First-principles data

DFT-LDA predicts that YPtP (P-6m2) has a near-Fermi-level density of states (DOS, window half-width ≈ 0.2 eV) of 0.396 states/eV per atom and an average electron speed at the Fermi level of 5.298 10⁵ m/s. GGA-PBEsol gives Ru2As3P (Pm) (-2.4% biaxial strain in the (001) plane) a volume per atom of 15.4 Å3/atom. GGA-PBEsol gives Fe2PdPt6 (C2/m) a magnetic moment per atom of 0.88 μ_B/atom. rSCAN gives CoRh3Sb4S4 (R3) (on the lattice of CoRh3As4S4) a CBM effective mass of 1.97 m_e. HSE predicts that MgTe (F-43m) has a calculated electronic band gap of 3.26 eV. Experiment gives it a band gap of 3.67 eV (2 K). PET-MAD-S 1.6+D3(BJ) (machine-learned potential) predicts that ε-TeI4 (uniaxial strain ε = +2.25% along [001]) has a volume per atom of 42.5 Å3/atom. HSE gives BaPdO3 (P6_3mc) a volume per atom of 15.1 Å3/atom. r2SCAN+D3(BJ) gives CN2OSe2 (P2_12_12_1) (under 4 GPa pressure) a CBM effective mass of 0.88 m_e. PET-MAD-S 1.6 (machine-learned potential) predicts that SnGe3Si10 (R3m) has a bulk modulus K of 79 GPa. r²SCAN predicts that CsGeBiI6 (P312) has a CBM effective mass of 0.65 m_e. DFT-LDA predicts that PdCrSe4 (P2/m) (in the ferromagnetic phase) has a near-Fermi-level density of states (DOS, window half-width ≈ 0.4 eV) of 0.489 states/eV per atom, a degree of spin polarisation around E_F of 33.68 % and a largest on-site spin moment of 2.573 μB. HSE predicts that Al2AsBi (I-42d) has a calculated direct gap E_g,dir of 1.322 eV. r²SCAN gives V3W5 (Im-3m) (uniaxial strain ε = -1.2% along [111]) a volume per atom of 14.8 Å3/atom. OFR2 predicts that Rb2CaSe2O8 (R-3m) has a volume per atom of 15.4 Å3/atom. r²SCAN predicts that hexagonal Mg2Ni (P6222) has a unit-cell parameter a of 5.146 Å, a unit cell dimension c of 13.06 Å, a calculated density of 3.569 g/cm3, a mean nearest-neighbour distance of 2.618 Å and a shortest interatomic distance involving Ni of 2.573 Å. In experiments on Mg2Ni (P6222), a = 5.205, c = 13.236 Å and the density is 3.43 g/cm³ (hexagonal, calculated from unit cell). DD-PBE0 gives AuCN (R3m) a calculated direct gap E_g,dir of 4.634 eV. PET-OMat-S (machine-learned potential) gives Ba5Cd (C2/m) a formation energy per atom of -0.10 eV per atom. GLLB-SC predicts that SrS3 (Aea2) (+1.2% (001) biaxial strain) has a calculated direct gap E_g,dir of 2.323 eV. EAM (force field) gives PtNi15 (P-6m2) a volume per atom of 11.0 Å3/atom. HSE predicts that Hg2Zn4SSe5 (Cm) has a formation energy per atom of -0.67 eV per atom. GGA-PBEsol gives Ag3Co5 (Pmm2) a calculated electronic band gap of 0.00 eV. r²SCAN gives ZrB (Pnma) (lattice fixed to that of TiB) a mean nearest-neighbour distance of 2.057 Å and an average nearest-neighbor distance at the 7-coordinate Zr site of 2.392 Å. HSE predicts that PdFe2CoNi (P4mm) has a near-Fermi-level density of states (DOS, window half-width ≈ 0.2 eV) of 0.313 states/eV per atom, a degree of spin polarisation around E_F of -36.02 % and a largest on-site spin moment of 3.421 μB. DFT-LDA predicts that HgAlNO (Pmma) has a harmonic mean of the directional hole effective masses of 1.149 m_e. GW (G₀W₀@HSE06) gives HfSn2PtS8 (P3m1) (+2.4% (0001) biaxial strain) a calculated direct gap E_g,dir of 2.356 eV and a median optical excitation energy of 5.580 eV. DFT-LDA gives As4GeS8 (F-43m) (under 3 GPa pressure) a volume per atom of 20.7 Å3/atom. rVV10 gives C12H8N2O4 (P-1) (under 2 GPa pressure) a CBM effective mass of 0.90 m_e. rVV10 gives MnPd (P4/mmm) (remark: not the ground state; doubtful: it relaxed to a cell whose proportions differ from the given one's by over 8%) a near-Fermi-level density of states (DOS, window half-width ≈ 0.2 eV) of 0.568 states/eV per atom, an average electron speed at the Fermi level of 5.414 10⁵ m/s, a degree of spin polarisation around E_F of -47.10 % and a largest on-site spin moment of 4.013 μB. In the lab, MnPd (CuAuI type, P4/mmm) shows an ordered moment of 4.4 μB (for Mn, 298 K, neutron diffraction). DFT-LDA predicts that TiCu3 (Fm-3m) has a calculated electronic band gap of 0.00 eV. GGA-PBEsol predicts that Mg2FeIr4Ge3 (P-4m2) has a calculated electronic band gap of 0.00 eV. r²SCAN gives Mo3Al2C (P4132) (+3% biaxial strain in the (110) plane) a calculated density of 7.040 g/cm3, a mean nearest-neighbour distance of 2.301 Å, a minimum distance from Mo to its nearest neighbors of 2.152 Å, a longest Mo–X distance (X = first-shell neighbor) of 2.212 Å and a strain along the (110) plane normal of -2.400 %. LDA (VWN) gives GdBi2O4Cl (P4/mmm) (-3% (001) biaxial strain, out-of-plane dimension fixed) a largest on-site spin moment of 6.893 μB.